Computed values

* La3Ru2Sn7 in P2/m, As substituting for Sn (site 2 of 4), 1 in 14: BEEF-vdW (remark: doubtful: it includes the strain energy of another functional's geometry) substitution energy -0.43 eV
* Al₃CuNb₂ in P6₃/mmc: HSE06 elastic stiffness c33 346.9 GPa, elastic stiffness c44 117.5 GPa, isotropic Poisson ratio (VRH) 0.198
* Al₁₀In₄GeSb₁₃ in P1: r2SCAN calculated largest energy gap near the Fermi level 1.048 eV, calculated HOMO-LUMO energy gap ΔE_HL 0.000 eV
* Zr4NbC4 in I4/m: HISS N(E) within ~0.4 eV of E_F 0.350 states/eV per atom
* Ag2PbSnCl6 in R3, neutral Cl vacancy (site 1 of 2), 30-atom cell: PBE0 calculated HOMO-LUMO energy gap ΔE_HL 1.636 eV, total spin magnetic moment of the cell 1 μ_B, maximum local spin moment 0.124 μ_B
* (112̄0) Al₂In₂PAs₃ surface in P3m1, 10.3 Å film: MS-B86bl ionization energy 5.08 eV
* LaY4Se5 in R-3m, (11-20) surface, 6.1 Å film: r2SCAN N(E) within ~0.2 eV of E_F 0.620 states/eV per atom
* (110) Ti₂ZrHfN₄ surface in P4mm, 8.8 Å film: LDA (remark: doubtful: it includes the strain energy of another functional's geometry) surface energy γ 1.81 J m-2
* (100) PtFe₈ surface in I4/mmm, 4.3 Å film: HSE06 N(E) within ~0.2 eV of E_F 0.345 states/eV per atom, near-E_F spin polarization -5.68 %, maximum local spin moment 3.279 μ_B
* NbBaAs in P4/nmm, neutral arsenic monovacancy, 48-atom cell, from the pure elements: PET-OMat-S (machine-learned potential) formation energy 3.98 eV
* D03 Fe₃Si: HSEsol N(E) within ~0.4 eV of E_F 0.573 states/eV per atom, near-E_F spin polarization -59.47 %, maximum local spin moment 2.850 μ_B [observed: ordered moment 1.2 μB (for Fe)]
* YAlGeO5 in Pbam: AM05 calculated largest energy gap near the Fermi level 4.179 eV, calculated HOMO-LUMO energy gap ΔE_HL 4.179 eV